{"formula": "Ta₃AsP₂", "sg": "Cm", "xc": "PBEsol", "volume [Å³/atom]": 16.0}
{"formula": "Fe6PtPd", "sg": "P4/mmm", "xc": "PBEsol", "lattice constant a [Å]": 5.192, "lattice constant c [Å]": 3.674}
{"formula": "delta-Ni₂Al₃", "sg": "P3̄m1", "observed": "a = 4.036, c = 4.9 Å, density = 4.9 g/cm³", "xc": "PBE", "lattice constant a [Å]": 4.036, "lattice constant c [Å]": 4.919, "density [g/cm³]": 4.745, "mean distance to the nearest neighbour [Å]": 2.446, "shortest distance between two atoms [Å]": 2.440}
{"formula": "(112̄0) NbWCN surface", "sg": "P3m1", "case": "5.8 Å film", "xc": "LDA", "remark": "doubtful: it includes the strain energy of another functional's geometry", "surface energy [J/m2]": 3.81}
{"formula": "SnS2", "sg": "Fd-3m", "case": "(001) surface, 13.2 Å film", "xc": "PW91", "remark": "doubtful: it includes the strain energy of another functional's geometry", "surface energy [J/m2]": 0.30}
{"formula": "face-centered cubic Pd", "case": "neutral point defect v_Pd, 27-atom cell", "xc": "PBE", "remark": "doubtful", "density of states within about 0.4 eV of the Fermi level [states/eV per atom]": 1.631}
{"formula": "GeSi₂", "sg": "Cm", "case": "point defect C_Ge (site 4 of 4), 1 in 12", "xc": "LDA", "remark": "doubtful: it includes the strain energy of another functional's geometry", "substitution energy [eV]": 1.38}
{"formula": "Bi4SbAs3", "sg": "R3m", "xc": "PW91", "density of states within about 0.4 eV of the Fermi level [states/eV per atom]": 0.143}
{"formula": "(001) MnAu₂ surface", "sg": "I4/mmm", "case": "13.0 Å film", "xc": "r2SCAN", "density of states within about 0.2 eV of the Fermi level [states/eV per atom]": 0.381, "spin polarisation near the Fermi level [%]": -24.76, "largest spin moment on one atom [μB]": 4.200}
{"formula": "LiAlO₂", "sg": "P4/mmm", "observed": "LiAlO2 (phase not stated): density = 2.615 g/cm³", "xc": "PBEsol", "lattice constant a [Å]": 2.847, "lattice constant c [Å]": 3.710, "density [g/cm³]": 3.641, "mean distance to the nearest neighbour [Å]": 1.855, "mean distance from Al to its 6 nearest neighbours [Å]": 1.960}
{"formula": "tetragonal ZrO₂", "observed": "volume = 11.16 Å³/atom (diffraction)", "xc": "PBEsol", "volume [Å³/atom]": 11.1}
{"formula": "Cd6Te2S3Se", "sg": "Cm", "xc": "PBEsol", "hole mass (harmonic mean over directions) [m_e]": 0.199, "energy of mixing from Cd6S5Se and Cd6Te5Se in the Cm structure [meV/atom]": 18.98}
{"formula": "NbRuAl2", "sg": "I-4m2", "case": "(100) surface, 7.9 Å film", "xc": "PBE", "work function [eV]": 4.35}
{"formula": "H₄MnO₂Cl₂", "sg": "C2/m", "case": "point defect Al_Mn, 1 in 4", "xc": "r2SCAN", "remark": "not the ground state", "calculated widest gap near the Fermi level [eV]": 1.702, "calculated gap between filled and empty levels [eV]": 0.753}
{"formula": "ZrNb2CN2", "sg": "Immm", "case": "(010) surface, 6.7 Å film", "xc": "PBEsol", "remark": "doubtful: the k-mesh, or the interpolation on it, may be too coarse", "density of states within about 0.2 eV of the Fermi level [states/eV per atom]": 0.373}
{"formula": "BaSrHfZrO₆", "sg": "Pmmm", "xc": "SevenNet-0 (machine-learned potential)", "volume [Å³/atom]": 14.8}
{"formula": "MgAl", "case": "slab model of the (112̄0) surface, about 9 Å thick ({110} on the underlying cubic axes)", "xc": "PBE", "work function [eV]": 3.55}
{"formula": "zinc-blende AlN", "case": "point defect P_N, 1 in 27", "xc": "r2SCAN", "lattice constant a [Å]": 4.411, "mean distance from the doped site to its 4 nearest neighbours [Å]": 2.169, "change in volume per atom [%]": 2.881}
{"formula": "CoPt2Ni", "sg": "Cmmm", "xc": "PBEsol", "lattice constant a [Å]": 5.345, "lattice constant b [Å]": 14.46, "lattice constant c [Å]": 2.672}
{"formula": "Ga4Al4P3As5", "sg": "Pm", "case": "Si substituting for P (next to 2 Al and 2 Ga), 1 in 6", "xc": "r2SCAN", "remark": "doubtful: it includes the strain energy of another functional's geometry", "substitution energy [eV]": 2.21}
{"formula": "Sc₃InN₄", "sg": "R3̄m", "case": "point defect C_N (next to 3 In and 3 Sc), 25% C", "xc": "PBEsol", "lattice constant a [Å]": 3.206, "lattice constant c [Å]": 31.84, "mean distance from the doped site to its 6 nearest neighbours [Å]": 2.333, "change in volume per atom [%]": 2.856}
{"formula": "WRuSi", "sg": "P31m", "case": "Al substituting for Si (3-fold site), 1 in 9", "xc": "PBEsol", "remark": "doubtful: the average over energy may be far from the value at the Fermi level itself, and can even change the other way", "density of states within about 0.4 eV of the Fermi level [states/eV per atom]": 0.845}
{"formula": "PtNiCuAl3", "sg": "R3m", "case": "Fe substituting for Ni, 1 in 4", "xc": "optB86b-vdW", "remark": "doubtful: it includes the strain energy of another functional's geometry", "substitution energy [eV]": 0.62}
{"formula": "karrooite (MgTi₂O₅)", "case": "(001) slab, 10.1 Å film", "observed": "bulk MgTi2O5 (pseudobrookite, Cmcm): band gap = 3.4 eV", "xc": "r2SCAN+rVV10", "calculated smallest direct gap [eV]": 2.989}
{"formula": "(001) α-Sr₂VO₄ surface", "sg": "I4/mmm", "case": "19.1 Å film", "xc": "PBE", "surface energy [J/m2]": 0.60}
{"formula": "(010) SnGeSiN₄ surface", "sg": "P2₁/m", "case": "6.3 Å film", "xc": "PBE", "surface energy [J/m2]": 1.66}
{"formula": "Li2TiWO6", "sg": "R3", "case": "Mo substituting for W, 1 in 4", "xc": "WC", "remark": "doubtful: it includes the strain energy of another functional's geometry", "substitution energy [eV]": 1.02}
{"formula": "W₂MoS₆", "case": "neutral point defect v_W (site 1 of 2) in a sheet, 27-atom cell", "xc": "LDA", "height between the outermost atoms [Å]": 3.123, "mean outward shift of the defect site's first shell of neighbours [Å]": -0.020, "largest shift of a host atom [Å]": 0.064}
{"formula": "InGaAl2N4", "sg": "Pm", "xc": "LDA", "volume [Å³/atom]": 11.6}
{"formula": "HfO2", "sg": "P42/nmc", "case": "(100) surface, 7.2 Å film", "observed": "HfO2 (phase not stated): electron affinity = 2.5 eV", "xc": "WC", "electron affinity [eV]": 2.14}
{"formula": "germanane (GeH)", "sg": "P3̄m1", "case": "two-dimensional crystal, 3 layers", "xc": "PBE0@PBE", "calculated smallest direct gap [eV]": 2.547}
{"formula": "fcc Ti", "observed": "Ti (fcc, Fm-3m): a = 4.02 Å (film, nanostructure, nanocrystalline, initial growth stage, ion-beam sputtered)", "xc": "r2SCAN", "lattice constant a [Å]": 4.116}